Calculated properties

| Formula | Symmetry | Case | Theory | Remark | Volume per atom [Å³ per atom] | observed |
|---|---|---|---|---|---|---|
| RbKSe5 | Cm | - | MACE-MPA-0 (machine-learned potential) | - | 33.6 | - |
| Zr3N4 | R-3m | - | PBEsol | - | 12.1 | Zr3N4 (I-43d): volume = 10.94 Å³/atom (diffraction) |
| TaRu4Au | F-43m | - | TM | - | 15.3 | - |
| Zn4PbTe5 | R-3m | - | r2SCAN | - | 25.5 | - |
| Hf2TiSSe5 | P3m1 | +1.5% biaxial strain in the (0001) plane | rev-vdW-DF2 | - | 23.8 | - |
| Sc3CoZn2 | P4/mmm | - | vdW-DF-cx | - | 16.9 | - |
| TaWIr6 | P-6m2 | +2% biaxial strain in the (0001) plane | PBEsol | - | 14.9 | - |
| Cu6TaVTe8 | P-4m2 | +3% biaxial strain in the (110) plane | r2SCAN | - | 27.2 | - |
| ZnAsP | P3m1 | - | HSE06 | - | 17.5 | - |
| Ce2MnIr4As3 | P-4m2 | - | MACE-MPA-0 (machine-learned potential) | not the ground state | 18.1 | - |
| WPO4F | C2/c | - | PET-OMat-S (machine-learned potential) | - | 14.3 | - |
| BaAu2SiS3Se | P1 | P1 order with 50% unlike pairs | PBEsol | - | 24.4 | - |